According to TM, In (I4/mmm) (+3% uniaxial strain along [001]) has a volume per atom of 25 Å³/atom. Measurements on unstrained In (I4/mmm) find a volume of 26.02 Å³/atom (diffraction).

At the PBEsol+D3(BJ) level, C32H30O8S2 (P-1, No. 2) shows a hole effective mass m_h* harmonically averaged over directions of 5.151 mₑ.